Calculated properties

r2SCAN+rVV10 run on Li₂Si₄O₉ (#26) finished: magnetization M = 0.00 μ_B/atom
r2SCAN+rVV10 run on Ag2HgGeSe4 (I-4) finished: atomic volume = 26.2 Å³/atom
DFT-r2SCAN run on OsIrSiP₇ (#7) finished: optical dielectric constant calculated with r2SCAN = 15.35
DFT-r2SCAN run on Sn2SbTe (R-3m) (remark: on (0001)) finished: U_PZC from r2SCAN = 0.25 V, double-layer capacitance (r2SCAN) = 13.0 μF/cm²
r2SCANh run on K₇Ti₄ON₇ (#26) finished: magnetization M = 0.00 μ_B/atom
HSE06+D3 run on GaSi₃Se (#160) finished: E_form = -0.27 eV per atom
DFT-r2SCAN run on Li2AuSc2O4Cl (R-3m) finished: bulk modulus = 101 GPa
DFT-PBEsol run on Ni4Ga2Ge5 (R-3m) finished: G = 43 GPa, Young's modulus E = 117 GPa
an estimate of Ce³⁺'s light (r2SCAN+U ΔSCF and a learned potential's force constants, scaled to measurement) run on LiSr₄B₃N₆ (#229) finished: estimated Ce³⁺ 5d→4f emission energy = 2.40 eV
DFT-r2SCAN run on PbNbF6 (R-3m) (remark: the magnetic order is undecided) finished: magnetization M = 0.12 μ_B/atom
DFT-HSE06 run on RaY2Se4 (Pnma) finished: calculated lowest direct bandgap = 2.30 eV, calculated band gap with SOC = 2.19 eV
r2SCAN+rVV10 run on MgHg₂Se₂S (#36) finished: E_form = -0.65 eV per atom
DFT-HSE06 run on NaAgBeGeO₄ (#7) finished: calculated lowest direct bandgap = 3.69 eV, calculated band gap with SOC = 3.14 eV, mass density = 4.88 g/cc, energy above the convex hull of competing phases = 37 meV atom⁻¹
DFT-r2SCAN run on Cs3Sc7Zr3S15 (Cm) finished: mass density = 3.55 g/cc, energy above the convex hull of competing phases = 29 meV atom⁻¹, cohesive energy (E_coh) = 5.31 eV per atom
DFT-r2SCAN run on Y2N (R-3m) finished: G = 31 GPa, Young's modulus E = 82 GPa
r2SCAN+rVV10 run on K₂CuP (#63) finished: bulk modulus = 28 GPa
SCAN run on Sr4Ru7P8 (P42/mmc) finished: E_form = -0.96 eV per atom
r2SCAN+rVV10 run on Li₆Bi₇Te₁₄ (#10) finished: mass density = 6.75 g/cc, energy above the convex hull of competing phases = 21 meV atom⁻¹, cohesive energy (E_coh) = 2.86 eV per atom
DFT-r2SCAN run on Li₄AlO₂ (#166) finished: atomic volume = 12.5 Å³/atom
r2SCAN+rVV10 run on HgZnBeTe₃ (#20) finished: G = 25 GPa, Young's modulus E = 64 GPa
DFT-r2SCAN run on GdHg16Be3PSe19 (P1), (10-1) surface finished: surface energy per unit area = 0.26 J/m2
DFT-HSE06 run on Mg₃In₂₈CrN₃₂ (#156) finished: calculated band-gap energy = 1.08 eV
r2SCAN+rVV10 run on Hf₄In₂C₃ (#164) finished: atomic volume = 16.0 Å³/atom
DFT-r2SCAN run on Sr₃NiCu₂(100) surface (#12), ISPIN = 1 finished: work function φ = 2.27 eV
a calculation of effective masses (r2SCAN on HSE06's structure, without spin-orbit coupling) run on Al₂(CN₂)₃ (#167) finished: vertical energy spacing from the valence band edge to the next band below = 0.17 eV
DFT-r2SCAN run on Sc₂HfN₃ (#164) finished: E_form = -2.12 eV per atom
DFT-r2SCAN run on HfO2 (P42/nmc) finished: G = 64 GPa, Young's modulus E = 173 GPa [experiment: HfO2 (P21/c): shear modulus = 109.2 GPa (powder, sonic resonance at room temperature); HfO2 (monoclinic, P21/c): Young's modulus = 240 GPa (298 K)]
DFT-r2SCAN run on LiSrYbAlSbSe₂ (#194) finished: atomic volume = 26.2 Å³/atom
DFT-r2SCAN run on HfTa(011) surface (#65) finished: work function φ = 3.60 eV
r2SCAN+rVV10 run on Ag2ThF6 (P-62m) finished: magnetization M = 0.00 μ_B/atom
DFT-r2SCAN run on ScPt₃ (#166) finished: calculated band-gap energy = 0.00 eV
DFT-r2SCAN run on SrPbAlTaO6 (F-43m) finished: calculated band-gap energy = 3.96 eV